DFT results

When NaLiAg2Se2 (P4mm) is calculated with PET-OMat-S (machine-learned potential), the lowest ω_opt(Γ) (< 0 if imaginary) is 47.73 cm-1.

We ran PET-OMAD-S (machine-learned potential) on BaTiO3 (Amm2) and found that its cell volume per atom is 13 A^3/atom. Experimentally, it has a volume of 12.85 Å³/atom (diffraction).

We ran LDA on HgSiSb2 (No. 160) (remark: doubtful: it includes the strain energy of another functional's geometry) and found that its formation energy from the elements is 0.2 eV per atom.

We ran PBEsol on BaCl2 (P-62m) (-1.5% uniaxial strain along [11-20]) and found that its cell length a is 7.985 angstrom, its c-axis length is 4.603 angstrom, its density is 4.125 g/cm^3, its average nearest-neighbor distance ⟨dNN⟩ is 3.094 angstrom, its shortest Ba nearest-neighbour distance is 2.996 angstrom and its longest Ba bond length in the first coordination shell is 3.344 angstrom. In the lab, unstrained BaCl2 (Pnma) shows a density of 3.86 g/cm³ (anhydrous). In the lab, unstrained BaCl2 (hexagonal, P-62m) shows a = 8.113, c = 4.675 Å.

We ran MACE-MPA-0 (machine-learned potential) on ilmenite AgSbO3 and found that its cell volume per atom is 14 A^3/atom. As measured, AgSbO3 (Fd-3m) has a volume of 13.44 Å³/atom (298 K, diffraction).

When TlGaSSe (No. 187) is calculated with LDA, the formation energy from the elements is -0.4 eV per atom.

We ran r²SCAN+D4 on CdHgBr2I2 (No. 25) and found that its cell volume per atom is 37 A^3/atom.

When Mn6GaSn (No. 187) is calculated with MACE-MPA-0 (machine-learned potential), the c44 is 44.85 GPa.

We ran PBEsol on CaSnO2S (No. 123) (pressure: 3 GPa) and found that its cell volume per atom is 16 A^3/atom.

When a two-dimensional (2D) nanosheet of Sb2Se2Te (in-plane uniaxial ε = +2.25%, ⊥ shortest lattice translation) is calculated with PBE, the electron affinity is 4.9 eV.

We ran PBE on GeSi6C7 (No. 160) and found that its cell volume per atom is 11 A^3/atom.

We ran PBE on Ta3NbV2N6 (No. 150) (-1.6% biaxial strain parallel to (0001)) and found that its elastic strain energy is 11.52 meV atom⁻¹ and its average in-plane stress (tensile positive) is -10.90 GPa.